Formula & Symmetry & System & Theory & Volume per atom [Å³/atom] & measured \\
\hline
TaAcRa2O6 & I4/m & - & r2SCAN & 17.4 & - \\
PbI2 & Cmce & - & PBE & 50.6 & PbI2 (R-3m): volume = 41.84 Å³/atom (diffraction) \\
AlOF & Pmmn & - & r2SCAN & 10.1 & - \\
P2Br7Cl11 & P1 & - & r2SCAN+D4 & 32.7 & - \\
FeCl3 & P63/mcm & - & r2SCAN+rVV10 & 23.5 & FeCl3 (R-3): volume = 23.12 Å³/atom (diffraction) \\
Sn2ZnCl6 & C2 & - & r2SCAN+rVV10 & 27.2 & - \\
CrAlLi3N4 & P-42m & - & r2SCAN & 9.6 & - \\
PtThLu & Fmmm & - & r2SCAN & 25.5 & - \\
Zn3AgLa & I4mm & - & r2SCAN & 20.2 & - \\
CaAl2S4 & I-4 & - & HSE06 & 23.5 & - \\
Zr5CSb3 & P63/mcm & - & r2SCAN & 20.0 & - \\
AlScTlF7 & Pm & - & r2SCAN+rVV10 & 13.7 & - \\
Ti4H5 & P-43m & - & r2SCAN & 9.1 & - \\
LiInTe2 & P-4m2 & - & PBE & 33.8 & - \\
MnAs2O7 & R-3 & - & r2SCAN+U & 13.6 & - \\
MoCu3O6 & P-1 & - & r2SCAN & 11.7 & - \\
HgIr2Ca2 & Immm & - & r2SCAN & 21.7 & - \\
RhSnS & P21/c & - & PBE & 19.1 & - \\
Ca2MgAu3 & R-3m & - & r2SCAN & 21.6 & - \\
Mn2Mg2AsCl5 & P-3m1 & - & r2SCAN+U+rVV10 & 22.0 & - \\
SnTl2Te2 & Cm & spin-restricted & r2SCAN+rVV10 & 33.1 & - \\
MoNaO2 & R-3m & - & r2SCAN & 10.5 & - \\
HfCo2Be & Fm-3m & - & r2SCAN & 12.3 & - \\
Be2Cu3I7 & C2 & spin-restricted & HSE06+D3 & 27.5 & - \\